Calculated properties

| Crystal | lab value | Method | Volume [Å3/atom] |
|---|---|---|---|
| caesium bismuth bromide perovskite | volume = 38.79 Å³/atom (diffraction) | AM05 | 41.2 |
| perovskite lanthanum rhodium oxide | volume = 12.43 Å³/atom (294 K, diffraction) | r2SCAN+rVV10 | 12.4 |